hexagonal LaIn2 (P63/mmc)
functional: GGA-PBEsol
density of electronic states g(E) within roughly 0.2 eV on either side of the Fermi level: 0.673 states/eV per atom
directionally averaged bare plasma frequency: 3.451 eV
ħω_p,ab: 3.259 eV
ωp ∥ c: 3.806 eV
orientation-averaged ρλ product: 17.59 10⁻¹⁶ Ω m²
ab-plane ρ × λ: 22.56 10⁻¹⁶ Ω m²

Nb (Im-3m), +0.75% biaxial strain in the (001) plane
functional: LDA
density of electronic states g(E) within roughly 0.2 eV on either side of the Fermi level: 1.474 states/eV per atom
average band velocity magnitude at EF: 5.737 10⁵ m/s
strain-induced change in total energy: 1.327 meV/atom
direction-averaged in-plane stress σip (positive for tension): 1.808 GPa

hexagonal close-packed titanium
functional: GGA-PBEsol
density of electronic states g(E) within roughly 0.2 eV on either side of the Fermi level: 1.059 states/eV per atom
average band velocity magnitude at EF: 2.601 10⁵ m/s
directionally averaged bare plasma frequency: 3.943 eV
ħω_p,ab: 3.912 eV
ωp ∥ c: 4.005 eV
orientation-averaged ρλ product: 11.40 10⁻¹⁶ Ω m²
measured: plasma energy 2.52 eV (Drude fit by eye to infrared optical constants)

hexagonal ordered Hf0.5Zr0.5C (P-6m2)
functional: LDA
density of electronic states g(E) within roughly 0.2 eV on either side of the Fermi level: 0.097 states/eV per atom

cubic copper (Cu) (Fm-3m), P = 8 GPa
functional: GGA-PBEsol
density of electronic states g(E) within roughly 0.2 eV on either side of the Fermi level: 0.291 states/eV per atom
average band velocity magnitude at EF: 11.00 10⁵ m/s
directionally averaged bare plasma frequency: 9.264 eV
orientation-averaged ρλ product: 6.337 10⁻¹⁶ Ω m²
measured: Cu (Fm-3m) at ambient pressure: plasma energy 9.04 eV (unscreened Drude value)

rhombohedral ordered Hf0.5Ti0.5N (R3m)
functional: GGA-PBEsol
density of electronic states g(E) within roughly 0.2 eV on either side of the Fermi level: 0.384 states/eV per atom
average band velocity magnitude at EF: 4.761 10⁵ m/s
Hill-averaged shear modulus GH: 86.66 GPa
polycrystalline Young's modulus (Hill): 227.9 GPa
c11: 324.8 GPa
c12: 147.6 GPa

cubic Laves phase CaIr2, cell parameters taken from YIr2
functional: LDA
density of electronic states g(E) within roughly 0.2 eV on either side of the Fermi level: 0.967 states/eV per atom

L11 PtCu (R-3m), uniaxial strain ∥ [0001]: +4.5%
functional: GGA-PBEsol
remark: doubtful
density of electronic states g(E) within roughly 0.2 eV on either side of the Fermi level: 0.407 states/eV per atom

tetragonal TiMoN (I-4m2)
functional: r2SCAN+SOC
density of electronic states g(E) within roughly 0.2 eV on either side of the Fermi level: 0.464 states/eV per atom

cubic Li2AuGa (F-43m)
functional: WC
density of electronic states g(E) within roughly 0.2 eV on either side of the Fermi level: 0.294 states/eV per atom
average band velocity magnitude at EF: 10.43 10⁵ m/s

rutile-type ruthenium(IV) oxide, uniaxial strain ∥ [001]: +1%
functional: r²SCAN
density of electronic states g(E) within roughly 0.2 eV on either side of the Fermi level: 0.473 states/eV per atom
directionally averaged bare plasma frequency: 3.355 eV
ħω_p,ab: 3.427 eV
ωp ∥ c: 3.205 eV
orientation-averaged ρλ product: 14.95 10⁻¹⁶ Ω m²
ab-plane ρ × λ: 14.32 10⁻¹⁶ Ω m²
measured: unstrained RuO2 (P42/mnm): plasma energy 5.22 eV (Drude term of Drude-Lorentz fit, bulk), plasma energy 3.16 eV (in the basal plane, reflectivity)

hexagonal tungsten phosphide (WP) (P63/mmc)
functional: r²SCAN
density of electronic states g(E) within roughly 0.2 eV on either side of the Fermi level: 0.358 states/eV per atom
average band velocity magnitude at EF: 7.228 10⁵ m/s
directionally averaged bare plasma frequency: 6.087 eV
ħω_p,ab: 5.411 eV
ωp ∥ c: 7.253 eV
orientation-averaged ρλ product: 10.40 10⁻¹⁶ Ω m²

NiCu3 (P4/mmm)
functional: GGA-PBEsol
density of electronic states g(E) within roughly 0.2 eV on either side of the Fermi level: 0.560 states/eV per atom
average band velocity magnitude at EF: 4.994 10⁵ m/s
directionally averaged bare plasma frequency: 6.425 eV
ħω_p,ab: 6.448 eV
ωp ∥ c: 6.379 eV
orientation-averaged ρλ product: 7.024 10⁻¹⁶ Ω m²

In3Sb2As (P3m1)
functional: PBE+D3(BJ)
remark: doubtful
density of electronic states g(E) within roughly 0.2 eV on either side of the Fermi level: 0.033 states/eV per atom

LaGa2 (P6/mmm)
functional: PBE+rVV10L
density of electronic states g(E) within roughly 0.2 eV on either side of the Fermi level: 0.535 states/eV per atom
average band velocity magnitude at EF: 4.697 10⁵ m/s

trigonal ZrSi2N3 (P-3m1)
functional: LDA
density of electronic states g(E) within roughly 0.2 eV on either side of the Fermi level: 0.256 states/eV per atom

tetragonal ordered AgIn0.5Ga0.5 (P4/mmm)
functional: PBE+SOC
density of electronic states g(E) within roughly 0.2 eV on either side of the Fermi level: 0.336 states/eV per atom

trigonal NbVB (P3m1), cell parameters taken from NbVC
functional: GGA-PBEsol
density of electronic states g(E) within roughly 0.2 eV on either side of the Fermi level: 0.676 states/eV per atom
average band velocity magnitude at EF: 3.610 10⁵ m/s
directionally averaged bare plasma frequency: 4.677 eV
ħω_p,ab: 5.166 eV
ωp ∥ c: 3.500 eV
orientation-averaged ρλ product: 8.963 10⁻¹⁶ Ω m²

trigonal titanium aluminide (TiAl) (P-3m1)
functional: r²SCAN
density of electronic states g(E) within roughly 0.2 eV on either side of the Fermi level: 0.706 states/eV per atom
average band velocity magnitude at EF: 3.982 10⁵ m/s
directionally averaged bare plasma frequency: 4.524 eV
ħω_p,ab: 5.242 eV
ωp ∥ c: 2.534 eV
orientation-averaged ρλ product: 11.03 10⁻¹⁶ Ω m²

trigonal CaSi2Ge2 (P-3m1)
functional: GGA-PBEsol
density of electronic states g(E) within roughly 0.2 eV on either side of the Fermi level: 0.266 states/eV per atom
directionally averaged bare plasma frequency: 4.554 eV
ħω_p,ab: 5.029 eV
ωp ∥ c: 3.411 eV
orientation-averaged ρλ product: 20.62 10⁻¹⁶ Ω m²
ab-plane ρ × λ: 17.74 10⁻¹⁶ Ω m²

tetragonal TaPt2Al (P4/mmm)
functional: GGA-PBEsol
density of electronic states g(E) within roughly 0.2 eV on either side of the Fermi level: 0.648 states/eV per atom
average band velocity magnitude at EF: 4.577 10⁵ m/s
Hill-averaged shear modulus GH: 67.72 GPa
polycrystalline Young's modulus (Hill): 185.2 GPa
c11: 281.6 GPa
c12: 191.5 GPa

Si5Sn (R32)
functional: vdW-DF-cx
density of electronic states g(E) within roughly 0.2 eV on either side of the Fermi level: 0.438 states/eV per atom

cubic MgCu2Ge (Fm-3m)
functional: MS2
density of electronic states g(E) within roughly 0.2 eV on either side of the Fermi level: 0.249 states/eV per atom
average band velocity magnitude at EF: 7.633 10⁵ m/s

FeSi-type PtAl
functional: GGA-PBE
remark: doubtful
density of electronic states g(E) within roughly 0.2 eV on either side of the Fermi level: 0.182 states/eV per atom

hcp silver (P63/mmc)
functional: PBE+rVV10L
density of electronic states g(E) within roughly 0.2 eV on either side of the Fermi level: 0.288 states/eV per atom
average band velocity magnitude at EF: 12.95 10⁵ m/s
directionally averaged bare plasma frequency: 9.067 eV
ħω_p,ab: 9.066 eV
ωp ∥ c: 9.071 eV
orientation-averaged ρλ product: 8.228 10⁻¹⁶ Ω m²
measured: Ag (Fm-3m): plasma energy 9.12 eV (Drude model), plasma energy 8.81 eV, plasma energy 9.2 eV (Drude plasma energy)

InAlNSb (R3m), on the lattice of InGaNSb
functional: r²SCAN
density of electronic states g(E) within roughly 0.2 eV on either side of the Fermi level: 0.172 states/eV per atom

cubic HfAu2Al (Fm-3m)
functional: GGA-PBEsol
density of electronic states g(E) within roughly 0.2 eV on either side of the Fermi level: 0.307 states/eV per atom
average band velocity magnitude at EF: 7.933 10⁵ m/s
Hill-averaged shear modulus GH: 25.49 GPa
polycrystalline Young's modulus (Hill): 72.61 GPa
c11: 175.2 GPa
c12: 152.4 GPa

α-tungsten carbide
functional: GGA-PBEsol
density of electronic states g(E) within roughly 0.2 eV on either side of the Fermi level: 0.145 states/eV per atom
directionally averaged bare plasma frequency: 3.315 eV
ħω_p,ab: 3.352 eV
ωp ∥ c: 3.240 eV
orientation-averaged ρλ product: 24.80 10⁻¹⁶ Ω m²
ab-plane ρ × λ: 23.50 10⁻¹⁶ Ω m²

TiWMoNi (F-43m)
functional: LDA
density of electronic states g(E) within roughly 0.2 eV on either side of the Fermi level: 1.222 states/eV per atom
average band velocity magnitude at EF: 2.674 10⁵ m/s
Hill-averaged shear modulus GH: 74.90 GPa
polycrystalline Young's modulus (Hill): 204.2 GPa
c11: 312.6 GPa
c12: 216.0 GPa

L12 Pt3In (Pm-3m), -1.5% biaxial strain in the (001) plane, other dimensions held
functional: GGA-PBEsol
density of electronic states g(E) within roughly 0.2 eV on either side of the Fermi level: 0.709 states/eV per atom
average band velocity magnitude at EF: 4.077 10⁵ m/s
directionally averaged bare plasma frequency: 5.072 eV
ħω_p,ab: 5.140 eV
ωp ∥ c: 4.934 eV
orientation-averaged ρλ product: 9.259 10⁻¹⁶ Ω m²

cubic gold (Au) (Fm-3m), P = 4 GPa
functional: GGA-PBE
density of electronic states g(E) within roughly 0.2 eV on either side of the Fermi level: 0.277 states/eV per atom
average band velocity magnitude at EF: 13.57 10⁵ m/s
directionally averaged bare plasma frequency: 9.078 eV
orientation-averaged ρλ product: 8.234 10⁻¹⁶ Ω m²
measured: Au (Fm-3m) at ambient pressure: plasma energy 8.89 eV (Drude fit to optical data)

CaTl3 (Pm-3m)
functional: LDA
density of electronic states g(E) within roughly 0.2 eV on either side of the Fermi level: 0.515 states/eV per atom
average band velocity magnitude at EF: 9.240 10⁵ m/s